We ran rev-vdW-DF2 on rhombohedral AlGaNP (No. 160) and found that its E_form is -0.46 eV atom⁻¹.
We ran DFT (PBEsol) on cubic C₂InMgMn₆ (No. 225) (magnetic ordering: ferromagnetic) and found that its E_form is -0.02 eV atom⁻¹.
When monoclinic GeN₂OSi (No. 9) is calculated with optB88-vdW, the calculated direct gap Eg,dir is 3.860 eV.
We ran MACE-MPA-0 (machine-learned potential) on tetragonal BaTiO3 (P4mm) (+1% uniaxial strain along [100]) and found that its average volume per atom is 13.5 Å3/atom. Measurements on unstrained BaTiO3 (P4mm) find a volume of 12.81 Å³/atom (298 K, diffraction).
When tetragonal CsMnP (No. 129) (ISPIN = 1) is calculated with DFT (PBE), the N(E) within ~0.4 eV of EF is 1.294 states/eV per atom.
When hexagonal Al₃Hf₃V₂ (No. 193) is calculated with MACE-MPA-0 (machine-learned potential), the minimum optical phonon frequency ω_min at the Γ point (imaginary modes negative) is 10.83 cm^-1.
When tetragonal MoNb (No. 123) is calculated with DFT (LDA) (remark: doubtful), the N(E) within ~0.2 eV of EF is 0.620 states/eV per atom and the mean magnitude of the group velocity on the Fermi surface is 7.598 10⁵ m/s.
When hexagonal BiFTe (No. 186) is calculated with r²SCAN+D3(BJ) (remark: without LO-TO splitting), the highest-frequency Γ mode without LO–TO splitting is 216 cm^-1.
When MnP-type NiSi (Pnma) (at 15 GPa) is calculated with DFT (PBEsol) (remark: without LO-TO splitting), the highest-frequency Γ mode without LO–TO splitting is 446 cm^-1. Experimentally, NiSi (Pnma) has a highest zone-centre phonon of 398 cm⁻¹ (film, Raman scattering at room temperature).
We ran MACE-MPA-0 (machine-learned potential) on orthorhombic O₉Pb₃SnTi₂ (No. 65) and found that its E_form is -2.13 eV atom⁻¹.
When Ba3NiV2O9 (P63/mmc) is calculated with PBE+U, the magnetic moment is 0.13 μB per atom.
We ran PBE+U+D3(BJ)-ATM on rhombohedral ordered Mg₀.₅Zn₀.₅O (No. 166) (-2.25% [0001] uniaxial strain, lateral dimensions fixed) and found that its calculated direct gap Eg,dir is 3.311 eV. Experiment gives Mg0.5Zn0.5O (alloy, P63mc) a band gap of 4.5 eV (film).